fcc PuH2: theory against experiment

Density: calculated: r2SCAN meta-GGA 10.77 g/cm³ | measured: 10.4 g/cm³ (fcc)
Formation energy: calculated: r2SCAN meta-GGA -0.638 eV/atom | measured: -31.7 kcal/mol, or -0.458 eV/atom (formation enthalpy, 298 K); -154.8 kJ/mol, or -0.5348 eV/atom (formation enthalpy)